Compound & Symmetry & Case & measured & Method & Remark & Result \\
\hline
SeTa₂ & P4/nmm & +2.4% [100] uniaxial strain & - & r2SCAN+D3(BJ) & without LO-TO splitting & highest phonon wavenumber at q = 0 (without LO–TO splitting) 221 cm-1 \\
AgCd₃La₂ & P-6m2 & - & - & PBEsol & - & volume per atom 24.6 A^3/atom \\
Au₂CdSiTe₄ & I-4 & - & - & PBEsol & without LO-TO splitting & highest phonon wavenumber at q = 0 (without LO–TO splitting) 316 cm-1 \\
chalcopyrite As₂GeZn & I-42d & +3.6% equibiaxial strain in (001) & unstrained As2GeZn (I-42d): highest zone-centre phonon 276 cm⁻¹ (room-temperature micro-Raman) & r²SCAN & without LO-TO splitting & highest phonon wavenumber at q = 0 (without LO–TO splitting) 260 cm-1 \\
Ag₂MgS₄Si & I-42m & at 4 gigapascals & - & SCAN+rVV10 & - & volume per atom 20.2 A^3/atom \\
CoFePt2 & I-4m2 & - & - & PBEsol & not the ground state & volume per atom 13.1 A^3/atom \\
CsAg2Cl3 & Immm & - & - & LDA & - & enthalpy of formation -1.09 eV per atom \\
As₂Mg₂O₈Sr & R-3 & - & - & HSE06 & - & theoretical lowest direct bandgap 5.605 eV; directionally averaged hole effective mass (harmonic mean) 2.937 m0 \\